TbNi10Si2 (P4/nmm): theory against experiment

Volume: calculated: GGA-PBE 11.97 Å³/atom; r²SCAN 11.69 Å³/atom | measured: 12.06 Å³/atom (diffraction)
Lattice constant c: calculated: GGA-PBE 4.667 Å | measured: 4.667 Å (diffraction)
Lattice constant a: calculated: GGA-PBE 8.166 Å | measured: 8.197 Å (diffraction)